DFT results

When PbCN2 (Pnma) is calculated with r²SCAN+rVV10, the atomic volume is 15.5 Å³/atom. Measurements on PbCN2 (Pna21) find a volume of 15.75 Å³/atom (diffraction).

We ran DFT-r2SCAN on LaTaN<sub>3</sub> (Cm, monoclinic) and found that its bulk modulus is 148 GPa.

We ran r²SCAN+U, scaled to measurement on SrMgF<sub>4</sub> (Cmc2<sub>1</sub>, orthorhombic) and found that its r2SCAN+U-derived photon energy of Mn(II) emission is 1.95 eV.

When the (0 0 1) surface plane of Sr<sub>7</sub>Au<sub>5</sub> (C2/m, monoclinic) is calculated with DFT-r2SCAN, the surface energy γ is 0.52 J/m².

We ran DFT-r2SCAN on HgZnAsBr (Pmma, orthorhombic) and found that its ρ<sub>calc</sub> is 6.14 g/cm3, its decomposition energy (negative if stable) is 0 meV atom⁻¹ and its energy of cohesion is 2.00 eV/atom.

When the (01-1) surface of ThTi7O16 (P1) is calculated with DFT-r2SCAN, the surface energy γ is 0.96 J/m².

When the (2 1 0) surface plane of La<sub>3</sub>Si (P4<sub>2</sub>/n, tetragonal) is calculated with DFT-PBEsol, the electron work function is 2.97 eV.

We ran DFT-PBEsol on the (10-11) surface plane of LuSiB (P-6m2, hexagonal) and found that its surface energy γ is 1.65 J/m².

When Ga<sub>8</sub>P<sub>8</sub>TeSe<sub>31</sub> (P1, triclinic) is calculated with optB86b-vdW, the atomic volume is 27.7 Å³/atom.

We ran r²SCAN, against HSE06's band edges on an Al<sub>Si</sub> center in ordered Ge<sub>0.5</sub>Si<sub>0.5</sub>O<sub>2</sub> (P3<sub>1</sub>21, trigonal) and found that its E<sub>A</sub> − E<sub>V</sub> is 2.40 eV and its depth ΔE of the deepest defect level from the closer of E<sub>c</sub> and E<sub>v</sub> is 2.40 eV.

We ran DFT-HSE06 on GaAl<sub>7</sub>V<sub>24</sub>O<sub>72</sub> (P-1, triclinic) and found that its calculated E<sub>g</sub> is 3.89 eV.

When the (2 1 0) surface plane of Mn (P4<sub>1</sub>32, cubic) is calculated with DFT-r2SCAN, the surface energy γ is 1.83 J/m².

When Ti<sub>3</sub>TaN<sub>2</sub> (P2<sub>1</sub>/m, monoclinic) is calculated with DFT-r2SCAN, the bulk modulus is 227 GPa.

We ran DFT-r2SCAN on the (1 0 1) surface plane of BaAl<sub>11</sub> (I4<sub>1</sub>/amd, tetragonal) and found that its surface energy γ is 0.81 J/m².

When ScRh<sub>4</sub>In<sub>3</sub> (I4/mmm, tetragonal) is calculated with DFT-r2SCAN, the formation enthalpy is -0.73 eV/atom.

We ran DFT-r2SCAN on Y2Cu2Ag (Cmmm) and found that its total magnetic moment per atom is 0.00 μ_B/atom.

We ran DFT-r2SCAN on Zr<sub>3</sub>SnO<sub>8</sub> (Cmmm, orthorhombic) and found that its atomic volume is 12.7 Å³/atom.

When Ti<sub>7</sub>Nb<sub>8</sub>AgC<sub>16</sub> (P-1, triclinic) is calculated with DFT-r2SCAN, the atomic volume is 10.9 Å³/atom.

We ran G0W0 with spin-orbit coupling on Mg<sub>3</sub>Ga<sub>2</sub>Se<sub>6</sub> (R3, rhombohedral) and found that its calculated E<sub>g</sub> is 3.00 eV.

When the (1 1 0) surface plane of As<sub>5</sub>Se<sub>8</sub> (F-43m, cubic) is calculated with r²SCAN+rVV10, the surface energy γ is 0.20 J/m².

When RuP (Pnma, orthorhombic) is calculated with DFT-r2SCAN, the atomic volume is 13.5 Å³/atom.

We ran DFT-HSE06 on Ba<sub>8</sub>V<sub>7</sub>O<sub>22</sub> (R-3m, rhombohedral) and found that its calculated E<sub>g</sub> is 0.35 eV.

We ran DFT-r2SCAN on Mg3Ag7In2 (I4/mmm) and found that its formation enthalpy is -0.15 eV/atom.

When La11CeAu12Bi16 (P-4) is calculated with HSEsol, the total magnetic moment per atom is 0.03 μ_B/atom.

We ran DFT-r2SCAN on Gd2Al3Si4 (Cmce) (remark: the magnetic order is undecided) and found that its total magnetic moment per atom is 1.58 μ_B/atom.

When Ag<sub>2</sub>HgSiTe<sub>3</sub>Se (Cm, monoclinic) is calculated with QSGW, the smallest direct gap from quasiparticle self-consistent GW is 1.28 eV.

When Nd<sub>2</sub>MgSnO<sub>6</sub> (P2<sub>1</sub>/c, monoclinic) is calculated with r²SCAN+rVV10, the formation enthalpy is -3.11 eV/atom.

We ran r²SCAN+rVV10 on the (1 0 -1) surface plane of Sc<sub>6</sub>N<sub>5</sub> (C2/m, monoclinic) and found that its electron work function is 2.58 eV.

When MgSn<sub>3</sub> (Pm-3m, cubic) is calculated with r²SCAN+rVV10, the degree of elongation of the equilibrium particle shape is 1, the flatness of the minimum-surface-energy crystal shape is 1, the fraction of the Wulff shape covered by the predominant {hkl} family is 45 %, the area-weighted mean surface energy from the Wulff construction is 0.54 J/m², the formation energy of a 5 nm nanoparticle is 0.151 eV/atom and the particle sphericity from the Wulff construction is 0.98.

When the (110) surface of Ag2ZnSiSeS3 (Cm) is calculated with HSE06, as a correction to r²SCAN+rVV10 (remark: from the mean of two faces 0.6 eV apart; about 0.7 eV more on a face of like energy), the ionisation energy calculated with HSE06 is 6.09 eV and the depth of the HSE06 conduction band minimum below the vacuum level is 4.04 eV.

We ran DFT-r2SCAN on Nd<sub>2</sub>NiRu (P2<sub>1</sub>/m, monoclinic) and found that its atomic volume is 22.5 Å³/atom.

When the (1 1 1) surface plane of spinel MgRh<sub>2</sub>O<sub>4</sub> is calculated with DFT-r2SCAN, the surface energy γ is 1.97 J/m².